First-principles data

| compound | space group | system | functional | remark | volume [Å^3/atom] | lab value |
|---|---|---|---|---|---|---|
| Ti-Co compound Ti3Co7 | No. 12 | - | SevenNet-0 (machine-learned potential) | - | 12 | - |
| Ti4Pd3Au | Pm | - | MACE-MPA-0 (machine-learned potential) | - | 16 | - |
| In2BPAs2 | No. 6 | - | PET-OMAD-S (machine-learned potential) | - | 22 | - |
| LaAu2Cd2 | I4/mmm | - | GAM | - | 26 | - |
| Hf-Ru-Co compound Hf5Ru4Co | No. 123 | - | MACE-MPA-0 (machine-learned potential) | - | 17 | - |
| Sn2Pt3S5Se5 | No. 156 | - | rev-vdW-DF2 | - | 21 | - |
| calcium thallium oxide CaTlO3 | No. 221 | - | MACE-MPA-0 (machine-learned potential) | - | 15 | - |
| nickel platinum telluride NiPt3Te4 | No. 69 | - | SevenNet-l3i5 (machine-learned potential) | - | 26 | - |
| copper iron selenide CuFe5Se8 | No. 216 | - | PET-OMat-S (machine-learned potential) | - | 18 | - |
| Sc-Co-Cu-Al compound Sc3CoCu2Al3 | No. 189 | - | MS-B86bl | - | 16 | - |
| Ga2Au2Sn | P3m1 | - | DFT-PBEsol | - | 21 | - |
| C5H6N2O5 | No. 2 | - | r2SCAN+D3(BJ) | - | 9 | volume = 9.51 Å³/atom (298 K, diffraction) |
| hafnium zirconium boride HfZrB | No. 11 | P21/m ordering, 64% unlike pairs | PET-OMAD-S (machine-learned potential) | - | 16 | - |
| Na4CuBr5 | R3m | - | PET-MAD-S 1.6 (machine-learned potential) | - | 31 | - |
| Cu3In2 | Fddd | - | DFT-r2SCAN | - | 16 | - |
| C18H4Cl4N4S4 | No. 2 | - | r2SCAN+D3(BJ) | - | 14 | volume = 13.47 Å³/atom (93 K, diffraction) |
| C12H12CrO6 | No. 146 | at p = 1.5 GPa | rVV10 | - | 9 | C12H12CrO6 (R3) at ambient pressure: volume = 10.30 Å³/atom (293 K, diffraction) |
| Rb2I3BrF2 | No. 63 | Amm2 ordering, 50% unlike pairs | DFT-PBEsol | - | 33 | - |
| Mg2STe | P1 | - | DFT-PBEsol | - | 27 | - |
| MgCdHg4S6 | Cm | +0.8% uniaxial strain along [100] | DFT-PBEsol | - | 25 | - |
| ordered Cd0.25Hg0.75S | No. 215 | -1.5% (110) biaxial strain | MACE-MPA-0+D3(BJ) (machine-learned potential) | - | 26 | - |
| zincblende magnesium telluride | - | at p = 1.5 GPa | DFT-r2SCAN | - | 32 | MgTe (P63mc) at ambient pressure: volume = 32.42 Å³/atom (diffraction) |
| rhodium bismuth selenide RhBiSe | No. 198 | at p = 3 GPa | DFT-r2SCAN | - | 21 | - |
| copper silver bismuth oxide CuAgBiO3 | No. 7 | - | DFT-r2SCAN | - | 14 | - |
| nickel monogermanide | No. 194 | - | MS2 | - | 14 | NiGe (Pnma): volume = 13.40 Å³/atom (diffraction) |
| AuBe5-type UNi5 | - | - | GAM | - | 13 | - |
| C9Cl5N | No. 2 | - | HSE06+D3 | - | 18 | - |
| Mn-Ru-Zn compound Mn3Ru4Zn | No. 166 | - | DFT-r2SCAN | doubtful | 13 | - |
| Pt-Pd-Cu compound PtPd2Cu6 | No. 12 | - | DFT-PBEsol | - | 13 | - |
| Ta-V-Rh compound Ta2V3Rh | No. 166 | - | DFT-r2SCAN | - | 15 | - |
| lanthanum nickel aluminum germanide La2NiAl4Ge2 | No. 139 | +2.4% (100) biaxial strain | DFT-PBEsol | - | 20 | - |
| B2Al2AsSb3 | No. 42 | - | PET-OMat-S (machine-learned potential) | - | 23 | - |